formula  symmetry  case  experimental value  functional  remark  result
SnGe2Te3  Cm, no. 8  (010) surface, 6.5 Å film  -  HSE06  -  ionization potential 5.09 eV
WMoN2  P63/mmc, no. 194  under +0.75% of biaxial strain in the (0001) plane (on the ordered crystal's own axes)  -  optB88-vdW  -  D(E) averaged from about 0.4 eV below to about 0.4 eV above EF 0.433 states/eV per atom
Sc2TaNbO8  P2, no. 3  -  -  PBEsol  -  mixing enthalpy with respect to P2/c ScNbO4 and P2/c ScTaO4 0.024 meV/atom
rock-salt SrO  -  (001) surface, 7.8 Å film  -  LAK  -  ionization potential 3.86 eV
Ta3WMo2  Amm2  neutral W-on-Ta antisite (next to 4 Mo, 6 Ta and 4 W), 24-atom cell, from the pure elements  -  r²SCAN  -  formation energy E_f 0.03 eV
FeSb2  -  film with its surfaces parallel to the (010) planes, about 10 Å thick, with P for the outermost Sb  -  revPBE  -  D(E) averaged from about 0.2 eV below to about 0.2 eV above EF 0.623 states/eV per atom; electron spin polarization in an energy window around EF -26.36 %; maximum site-projected spin moment 1.145 μB
MoVS4  P-6m2, no. 187  Sb_V, 1 in 4  -  rev-vdW-DF2  -  substitutional energy 4.46 eV
MnB  -  film with its surfaces parallel to the (001) planes, about 8 Å thick, with Fe for the outermost Mn  -  revPBE  -  magnetic moment per atom 0.93 μB/atom
GeSi2N4  Pm, no. 6  O_N (site 5 of 8), 1 in 16  -  PBEsol  -  calculated largest spacing between adjacent energy levels near the Fermi level 3.040 eV; calculated occupied-unoccupied gap 0.000 eV
WMoGeSi3  Amm2, no. 38  (010) surface, 6.8 Å film  -  AM05  doubtful: it includes the strain energy of another functional's geometry  E_surf 2.42 J/m2
perovskite CdSnO3  -  (001) surface, 11.1 Å film  -  r2SCAN+D3(BJ)  doubtful: it includes the strain energy of another functional's geometry  E_surf 1.63 J/m2
Nb8As5P2Se  P1  close pair  -  PBE  -  pairwise interaction energy ΔE_int (positive = repulsive) 0.048 eV
BaNa2S2  P-3m1, no. 164  (11-20) surface, 6.8 Å film  -  r²SCAN  -  average nearest-neighbor distance 2.818 Å; slab thickness between the outermost nuclei 4.433 Å; minimum atomic pair distance r_min 2.696 Å
SiP2  Pbam, no. 55  -  optical gap = 1.89 eV (300 K, optical absorption)  HSE06  -  calculated bandgap 1.28 eV
InGa2AlO6  Cm  -  -  LDA  doubtful  hole conductivity effective mass (directional harmonic mean) 3.785 mₑ
ZrLiSiAs  P4/nmm, no. 129  (100) surface, 7.3 Å film  -  MACE-MPA-0 (machine-learned potential)  -  E_surf 1.43 J/m2
NbW3S3Se4Te  Cm  -  -  rev-vdW-DF2  -  formation enthalpy -0.70 eV per atom
ScNbS2Se2  P3m1, no. 156  I_Se (next to 3 Nb), 1 in 8  -  PBE+D3(BJ)  -  a-axis lattice constant 3.427 Å; unit-cell edge length c 12.44 Å; doped-site bond distance d_avg, averaged over the 3 nearest neighbours 2.858 Å; atomic volume change ΔΩ/Ω0 3.820 %
ZrHfN2  P4/mmm  (110) surface, 9.1 Å film  -  PBEsol  -  electron work function 2.22 eV
2H-GaCuO2  -  (10-10) surface, 5.2 Å film  -  PBE+U  doubtful: it includes the strain energy of another functional's geometry  E_surf 0.69 J/m2
CaGa2C2  P2/m, no. 10  -  -  PET-OMat-S (machine-learned potential)  -  formation enthalpy 0.49 eV per atom
Ga2PAs  P3m1, no. 156  (11-20) surface, 5.9 Å film  -  LDA  -  electron affinity (EA) 4.74 eV
half-Heusler HfCoBi  F-43m, no. 216  Fe_Co, 1 in 8  -  PBEsol  doubtful: the moment doesn't fit the electron count, so bands are partly filled on this k-mesh  total magnetic moment per cell 0.788 μB; maximum site-projected spin moment 0.629 μB
Ba4HfZrSn2O12  I4/mmm  -  -  PBE  -  average high-frequency dielectric constant 4.726